DFT results

Compound, Symmetry, System, Functional, Remark, Result, lab value
NiWO4, P2/c, -, r2SCAN, not the ground state, largest on-site spin moment 1.677 μ_B, "ordered moment 2.25 μB (single crystal, for Ni, single-crystal neutron diffraction)"
Ca3Ge4Pt2Rh2, No. 71, "neutral Pt-on-Rh antisite (Pt(Rh)), supercell size: 33 atoms", PBEsol, -, DOS within ~0.4 eV of E_F 0.414 states/eV per atom, -
Zr3NbN3, Cmcm, -, r2SCAN+SOC, -, DOS within ~0.4 eV of E_F 0.445 states/eV per atom, -
FeInZr2, -, "slab model of the (110) surface, slab thickness of about 9 Å, indexed in the ordered cell, In atoms nearest the surface replaced with Al", PBEsol, -, work function 4.04 eV, -
Cd3S3Te2Zn2, No. 8, -, AM05, -, calculated E_g 0.71 eV, -
Al2B4N5P, No. 146, "atomically thin sheet, 1-layer-thick film", HSE06+D3, -, energy of cleavage 0.36 J m-2, -
AlHf4P, No. 97, "(100) face, 16.3 Å thick film", PBEsol, -, surface energy 2.51 J m-2, -
Ga2Ir, No. 189, "(10-10) face, 18.4 Å thick film", HSE06, -, DOS within ~0.2 eV of E_F 0.277 states/eV per atom, -
PtAl3, Cmcm, "neutral Al vacancy (12-fold site), 32-atom cell, Al-rich", r2SCAN, -, defect formation energy 1.48 eV, -
Ti4CoZn3, P4/mmm, "neutral Co vacancy, 32-atom cell", PBEsol+DMFT, -, largest local d moment surviving at long times in the paramagnet 0.385 μ_B; largest unscreened (instantaneous) d-shell local moment 1.751 μ_B, -
Cd3HgMgTe5, No. 160, "substitutional Bi impurity at the Te site (Bi(Te)) (next to 3 Cd and 1 Mg), 1-in-20 replacement", r2SCAN+D3(BJ)-ATM, "doubtful: the moment doesn't fit the electron count, so bands are partly filled on this k-mesh", total spin moment per cell 0.774 μ_B; largest on-site spin moment 0.231 μ_B, -
C2N5Nb2W5, No. 187, "substitutional Zr impurity at the W site (Zr(W)) (site 1 of 3), 6.67% Zr substitution", MGGAC, -, DOS within ~0.4 eV of E_F 0.297 states/eV per atom, -
Ir6MoTa5, No. 8, close dopant pair, PBEsol, doubtful: the reference from which the result counts may be unsound, binding energy E_b of the defect pair (negative for attraction) 0.095 eV, -
Fe4RhNi3, Pmma, -, rMS-RPBEl, -, DOS within ~0.4 eV of E_F 0.851 states/eV per atom; spin polarisation near the Fermi level -35.32 %; largest on-site spin moment 2.807 μ_B, -
6H-BaFeO3, P63/mmc, "Mn substituting for Fe (site 2 of 2), 1 in 6", r2SCAN, -, substitutional energy -1.93 eV, -
Rb2S4SnTh, No. 10, "neutral Sn-site vacancy (V(Sn)), pure-element reservoirs, 32-atom supercell", HSE06, doubtful: it includes the strain energy of another functional's geometry, defect formation energy 1.70 eV, -
ClI2Zr, No. 38, "neutral I-site vacancy (V(I)) (site 3 of 3), pure-element reservoirs, 32-atom supercell", r2SCAN+D3(BJ), -, defect formation energy 3.61 eV, -
K2LiSb, No. 63, -, optPBE-vdW, -, calculated largest gap near E_F 0.881 eV; calculated energy gap between occupied and unoccupied states 0.881 eV, -
Ag3Zr4, No. 139, "(100) face, 8.4 Å thick film", PET-MAD-S 1.6 (machine-learned potential), -, surface energy 1.81 J m-2, -
AgAu2, No. 62, "(100) face, 8.7 Å thick film", HSE06, doubtful, DOS within ~0.2 eV of E_F 0.242 states/eV per atom, -
Pb3SSeTe, No. 5, -, PBEsol, -, energy relative to the composition-weighted average of Pb3SSe2 and Pb3STe2 in their C2/m forms 10.42 meV per atom, -
C2Hf2NZr, No. 156, -, r2SCAN, -, calculated E_g 0.00 eV, -
AgCdF6La, No. 174, -, r2SCAN, -, electron effective mass m* 0.50 m_e, -
AlAs4In3, No. 115, "neutral In-on-As antisite (In(As)) (next to 2 Al and 2 In), supercell size: 32 atoms", LDA, -, total spin moment per cell 0.003 μ_B; largest on-site spin moment 0.000 μ_B, -
Co2FeSi, Fm-3m, -, r2SCAN, -, unit cell dimension a 5.599 Å, a = 5.64 Å (298 K)
ZrVTe4, -, sheet, HSE06, -, largest on-site spin moment 1.943 μ_B, -
Al16As5P10Si, No. 9, two solute atoms far from each other, HSE06, doubtful: it includes the strain energy of another functional's geometry, binding energy E_b of the defect pair (negative for attraction) -0.062 eV, -
Y2RuNi3Ga4, P-4m2, -, PBEsol, -, DOS within ~0.4 eV of E_F 0.607 states/eV per atom, -
CaGe3S4, No. 6, "substitutional Al impurity at the Ge site (Al(Ge)) (site 1 of 3), 8.33% Al substitution", RS-DDH, -, calculated largest gap near E_F 0.545 eV; calculated energy gap between occupied and unoccupied states 0.000 eV, -
AsCu3S4, No. 215, "substitutional Ir impurity at the Cu site (Ir(Cu)), 1-in-12 replacement", r2SCAN, -, ⟨d⟩ from the doped site to its 4 NNs 2.237 Å; ΔV/V (per-atom volumes) 1.201 %, -
Nb5Al3, I4/mcm, "(101) surface, 11.3 Å film", HSE06, -, work function 4.10 eV, -
SSeSn, No. 186, "atomically thin sheet, 4 ML", LAK, -, harmonic average of the effective mass of holes over crystal directions 0.450 m_e, -